Q: What does r2SCAN meta-GGA give for BeTe (F-43m)?
A: The mean atomic volume is 22.8 A^3/atom.

Q: What does r2SCAN+rVV10 give for MoRuBe (No. 46)?
A: The mean atomic volume is 12.1 A^3/atom.

Task: estimate the r2SCAN+rVV10 result for AgMgAlTe3 (No. 8).
Answer: mean atomic volume 31.3 A^3/atom

Task: estimate the r2SCAN meta-GGA result for ZnBeO2 (Pna21).
Answer: mean atomic volume 9.0 A^3/atom

Task: estimate the r2SCAN+rVV10 result for AuCu3-type ScIn3 (Pm-3m).
Answer: mean atomic volume 22.3 A^3/atom
In experiments on it, the volume is 22.18 Å³/atom (diffraction).

Q: What does r2SCAN meta-GGA give for FePt2 (No. 139)?
A: The mean atomic volume is 14.4 A^3/atom.

Q: What does rev-vdW-DF2 give for CsPN2 (No. 15)?
A: The mean atomic volume is 19.5 A^3/atom.

Task: estimate the PBE0 result for AlAsO3 (Pnma).
Answer: mean atomic volume 9.8 A^3/atom

Task: estimate the rev-vdW-DF2 result for anti-CdCl2-type diyttrium carbide.
Answer: mean atomic volume 22.5 A^3/atom
In the lab, Y2C (R-3m) shows a volume of 22.71 Å³/atom (diffraction).

Task: estimate the r2SCAN+rVV10 result for ZnIn2TeS3 (No. 10).
Answer: mean atomic volume 25.4 A^3/atom

Task: estimate the r2SCAN meta-GGA result for Bi5Ru2O12 (C2/m).
Answer: mean atomic volume 14.4 A^3/atom

Task: estimate the r2SCAN+rVV10 result for LiBSe2 (No. 122).
Answer: mean atomic volume 17.6 A^3/atom

Task: estimate the r2SCAN meta-GGA result for La4ZrON4 (No. 166) (no spin).
Answer: mean atomic volume 16.6 A^3/atom

Q: What does r2SCAN meta-GGA give for CdZnSn2Sb4 (I-4)?
A: The mean atomic volume is 33.3 A^3/atom.

Task: estimate the r2SCAN meta-GGA result for CuMn2Te4 (No. 227).
Answer: mean atomic volume 25.8 A^3/atom

Q: What does rev-vdW-DF2 give for ZrSBr (Pmmn)?
A: The mean atomic volume is 24.1 A^3/atom.

Task: estimate the r2SCAN+rVV10 result for CaBi2 (No. 63).
Answer: mean atomic volume 30.6 A^3/atom
Experiment gives it a volume of 30.82 Å³/atom (diffraction).

Task: estimate the r2SCAN+rVV10 result for Bi3InTe6 (No. 160).
Answer: mean atomic volume 34.0 A^3/atom

Task: estimate the r2SCAN meta-GGA result for cubic STO (No. 221).
Answer: mean atomic volume 11.9 A^3/atom
In the lab, SrTiO3 (Pm-3m) shows a volume of 11.91 Å³/atom (diffraction).

Q: What does r2SCAN+rVV10 give for rock-salt SrS (Fm-3m)?
A: The mean atomic volume is 27.2 A^3/atom.
In the lab, SrS (Fm-3m) shows a volume of 27.26 Å³/atom (diffraction).

Task: estimate the r2SCAN+U result for In2V2O7 (No. 12).
Answer: mean atomic volume 13.3 A^3/atom

Task: estimate the r2SCAN meta-GGA result for MnNi4Al3 (No. 229).
Answer: mean atomic volume 11.8 A^3/atom

Q: What does r2SCAN meta-GGA give for Hf4Fe2In5 (No. 55)?
A: The mean atomic volume is 19.8 A^3/atom.

Task: estimate the HSE06+D3 result for Ag2SnTeS2 (No. 36).
Answer: mean atomic volume 26.1 A^3/atom

Task: estimate the r2SCAN+rVV10 result for LiPtGe (No. 194).
Answer: mean atomic volume 14.6 A^3/atom

Q: What does HSE06+D3 give for antimony(III) oxide (Sb2O3) (No. 56)?
A: The mean atomic volume is 15.8 A^3/atom.
In experiments on it, the volume is 16.50 Å³/atom (diffraction).

Task: estimate the r2SCAN meta-GGA result for SrFe2OS2 (No. 59).
Answer: mean atomic volume 18.7 A^3/atom

Q: What does r2SCAN meta-GGA give for InSiO3 (P-31m)?
A: The mean atomic volume is 13.5 A^3/atom.

Q: What does r2SCAN+rVV10 give for Ca2GeSe2S2 (No. 40)?
A: The mean atomic volume is 24.1 A^3/atom.

Task: estimate the r2SCAN meta-GGA result for Ag4CuBr5 (R3m).
Answer: mean atomic volume 28.5 A^3/atom

Task: estimate the r2SCAN meta-GGA result for AgMgGaTe3 (No. 122).
Answer: mean atomic volume 31.7 A^3/atom

Q: What does r2SCAN meta-GGA give for copper zinc silicon sulfide (Cu2ZnSiS4) (No. 31)?
A: The mean atomic volume is 17.9 A^3/atom.
Experiment gives it a volume of 18.26 Å³/atom (296 K, diffraction).